1. BeSiAs2 (R3m): DFT (PBE) volume 19.4 Å³ per atom
2. Fe₃Co₂Ni₇ (Pmm2): DFT (PBEsol) volume 10.6 Å³ per atom
3. PtIr₃Ge₂Si₂ (Amm2): MACE-MPA-0 (machine-learned potential) volume 14.5 Å³ per atom
4. GeCSi₆ (R3), -3% equibiaxial strain in (0001): PET-OMat-S (machine-learned potential) volume 15.8 Å³ per atom
5. ordered Ge₀.₆₂₅Si₀.₃₇₅ (P3m1): Tersoff (force field) volume 21.6 Å³ per atom
6. In₈SeSTe₆ (Cmm2), pressurized to 4.5 GPa: PET-MAD-S 1.6 (machine-learned potential) volume 27.1 Å³ per atom
7. PbSnBr6 (R3): PBE+D3 volume 34.7 Å³ per atom
8. KNO3 phase IV (Pnma): DFT (LDA) volume 13.8 Å³ per atom [expt.: volume 15.96 Å³/atom (298 K, diffraction)]
9. InGa4As5 (I-4m2): PET-OMAD-S+D3(BJ) (machine-learned potential) volume 23.0 Å³ per atom
10. In4Ga2As3Sb3 (Amm2): DFT (PBEsol) volume 23.9 Å³ per atom
11. InB₂N₂P (P3m1): DFT (LDA) volume 10.7 Å³ per atom
12. ordered ZnSe₀.₅Te₀.₅ (P3m1), pressurized to 8 GPa: DFT (LDA) volume 21.7 Å³ per atom
13. corundum-type In2O3 (R-3c), -3% uniaxial strain along [0001]: DFT (PBEsol) volume 12.5 Å³ per atom [expt.: unstrained In2O3 (R-3c): volume 12.61 Å³/atom (diffraction)]
14. MnCoGe (P63/mmc), +1% biaxial strain in the (0001) plane: DFT (PBEsol) volume 11.9 Å³ per atom
15. Ga₄As₃Bi (Pmm2): GFN1-xTB (tight binding) volume 27.2 Å³ per atom
16. Ir₃Co₅ (Fmm2), -1.2% equibiaxial strain in (100): DFT (PBEsol) volume 11.8 Å³ per atom
17. ordered HgSe₀.₅Te₀.₅ (P3m1), +3% [112̄0] uniaxial strain: SevenNet-0 (machine-learned potential) volume 34.1 Å³ per atom
18. rock-salt PbSe (Fm-3m), -2% uniaxial strain along [111]: GFN1-xTB (tight binding) volume 25.9 Å³ per atom [expt.: unstrained PbSe (Fm-3m): volume 28.71 Å³/atom (diffraction)]
19. AuCuSn₂ (P3̄m1): PET-MAD-S 1.6 (machine-learned potential) volume 20.7 Å³ per atom
20. SnGe₂O₆ (C2), -2.4% equibiaxial strain in (001): TPSS volume 15.2 Å³ per atom
21. ordered CdSe₀.₅Te₀.₅ (P3m1), -1% equibiaxial strain in (112̄0): PET-MAD-S 1.6 (machine-learned potential) volume 31.7 Å³ per atom
22. MnCo₈Ni (P3m1): PET-OMat-S (machine-learned potential) volume 10.8 Å³ per atom
23. Y2Al3BN6 (P3m1): MACE-MPA-0 (machine-learned potential) volume 12.4 Å³ per atom
24. RuZrMo₄N₆ (P3m1): MACE-MPA-0 (machine-learned potential) volume 10.3 Å³ per atom
25. HfTa₂Nb₄N₇ (C2/m): DFT (r2SCAN) volume 11.1 Å³ per atom
26. δ-H₃AlO₃: DFT (PBE) volume 6.9 Å³ per atom [expt.: H3AlO3 (P21/c): volume 7.39 Å³/atom (diffraction)]
27. zinc tin nitride (R3̄m): DFT (PBE) volume 11.6 Å³ per atom
28. ordered In₀.₂₅Al₀.₇₅As (R3m): SevenNet-l3i5 (machine-learned potential) volume 25.1 Å³ per atom
29. cubic antimony sesquioxide: r²SCAN+D3(BJ) volume 16.9 Å³ per atom [expt.: volume 17.10 Å³/atom (diffraction)]
30. 27R-carborundum (R3m), -0.75% [11̄00] uniaxial strain: PET-OMAD-S (machine-learned potential) volume 10.3 Å³ per atom [expt.: unstrained SiC (27-layer polytype, R3m): volume 10.34 Å³/atom (diffraction)]
31. BN (P63/mmc), +3.6% biaxial strain in the (0001) plane: rVV10 volume 9.9 Å³ per atom [expt.: unstrained BN (P63/mmc): volume 9.04 Å³/atom (diffraction)]
32. ordered Ta₀.₂₅Nb₀.₇₅ (Fm3̄m), +2% equibiaxial strain in (001): PET-OMAD-S (machine-learned potential) volume 17.8 Å³ per atom